Calculated properties

According to r²SCAN, C-site N in Al2Nb3C in #213 (1 out of 4) has a unit cell dimension a of 7.080 Å, a mean dopant-site bond length (CN = 6) of 2.198 Å and a relative change in volume per atom of -0.617 %.
At the PBEsol level, Si-site As (site 3 of 5) in Ni3CoVSi7 in #38 (1 out of 14) shows a substitution energy of 0.9 eV.
At the r2SCAN+rVV10 level, an isolated sheet of NiCo2Te6 in #162 (1 monolayer) (remark: doubtful: the k-mesh, or the interpolation on it, may be too coarse) shows a N(E) within ~0.2 eV of E_F of 0.369 states/eV per atom.
According to r²SCAN, Fe-site Ni in molybdenum iron boride in #127 (1 out of 6) has a N(E) within ~0.4 eV of E_F of 0.447 states/eV per atom, a spin polarisation in the vicinity of the Fermi level of 7.22 %, a net spin magnetic moment per cell of 12.96 μ_B and a max. atomic spin moment m_s of 2.478 μ_B.
According to BEEF-vdW, O-site N in CoSr2O2Br2 in #139 (1 out of 10) (remark: doubtful: it includes the strain energy of another functional's geometry) has a substitution energy of 3.4 eV.
According to PBEsol, Ag-site Bi in InCuAgPd2 in #160 (1 out of 7) has a N(E) within ~0.4 eV of E_F of 0.502 states/eV per atom.
According to Stillinger-Weber (force field), Hg6Cd9Te2Se13 in #8 (long dopant–dopant distance) has an energy change ΔE on forming the pair from isolated defects of -0.186 eV.
According to rMS-RPBEl, a sheet of Sn2HfSiO6 in R3 (1 layer) has a valence band maximum below the vacuum level of 5.6 eV.
According to HSEsol, a (010) thin film of Ni2V4P3 (film thickness ca. 10 Å, Miller–Bravais indices {10-10} in the hexagonal parent, Nb substitution at the outermost V positions) has a N(E) within ~0.2 eV of E_F of 0.460 states/eV per atom.
At the HSE06 level, Ir4Ru5(100) surface in #139 (8.0 Å slab) shows a workfunction of 4.4 eV.
According to r2SCAN+rVV10, TiIrSi in P31m has a N(E) within ~0.4 eV of E_F of 0.570 states/eV per atom.
At the r²SCAN level, Hf-site Sn in TaHfN2 in #164 (1 out of 9) shows a N(E) within ~0.4 eV of E_F of 0.333 states/eV per atom.
At the PBEsol level, a neutral missing Fe atom in Fe2SrBa3O9 in #164 (45-atom supercell, referenced to the pure elements) (remark: not the ground state) shows a defect formation energy of 8.9 eV.
According to r²SCAN, Ga5Sb3Se3 in #25 has a direction-averaged hole mass m_h (harmonic mean) of 0.206 m0, a Voigt–Reuss–Hill shear modulus of 21.95 GPa, an aggregate Young's modulus Y (VRH) of 55.22 GPa, an isotropic Poisson ratio (VRH) of 0.258, a polycrystalline longitudinal sound velocity of 3.631 km/s and a S-wave velocity of the polycrystalline material of 2.073 km/s.
According to N12, the (0001) surface of NiGeO3 in R-3 (18.2 Å film) has an electron affinity (EA) of 4.5 eV.
According to PET-OMat-S (machine-learned potential), Hg8S6TeSe in #6 has a frequency of the highest optical mode at Γ in the computed cell of 251.7 cm^-1 and an excess enthalpy over a mechanical mixture of Pmn21 Hg4S3Se and Pmn21 Hg4S3Te of 1.436 meV/atom.
At the r²SCAN level, Sr-site Lu in Cu3Sr2O5 in #65 (1 out of 8) shows a N(E) within ~0.4 eV of E_F of 0.249 states/eV per atom.
According to r²SCAN, neutral antisite Ru on the Ti sublattice (site 3 of 3) in Ru6NbTa2Ti3 in #107 (supercell of 24 atoms) has a N(E) within ~0.4 eV of E_F of 0.585 states/eV per atom.
At the PET-OMat-S (machine-learned potential) level, Fe2Sr2BaO6 in #139 (remark: not the ground state) shows a minimum optical phonon frequency ω_min at the Γ point (imaginary modes negative) of 78.32 cm^-1.
According to r2SCAN+rVV10, WFr2OCl5(100) surface in #107 (14.3 Å slab) has a N(E) within ~0.2 eV of E_F of 0.510 states/eV per atom.
According to PBEsol, the (10-10) surface of GdAgSi in P-62m (12.1 Å film) has a N(E) within ~0.2 eV of E_F of 0.365 states/eV per atom, a spin polarisation in the vicinity of the Fermi level of 5.40 % and a max. atomic spin moment m_s of 6.999 μ_B.
According to r²SCAN, a neutral missing Si atom (site 5 of 15) in SnSi15 in #156 (supercell of 64 atoms) (remark: doubtful: the cell, or its vacuum, may be too small for this result) has an average outward movement of the atoms coordinating the defect site of 0.198 Å and a maximum atomic displacement in the host lattice of 0.856 Å.
According to HSE06, vanadium(III) oxyfluoride(100) surface in #92 (9.2 Å slab) has a surface energy of 1.0 J/m².
At the HSE06 level, Si substituting for S in PtS in P42/mmc (1 in 16) shows a computed widest band gap in the vicinity of the Fermi level of 0.648 eV, a computed energy separation between the highest filled and lowest empty states of 0.501 eV, a net spin magnetic moment per cell of 2 μ_B and a max. atomic spin moment m_s of 0.185 μ_B. Measurements on undoped PtS (P42/mmc) find an optical gap of 1.4 eV (at an unstated temperature, by diffuse reflectance).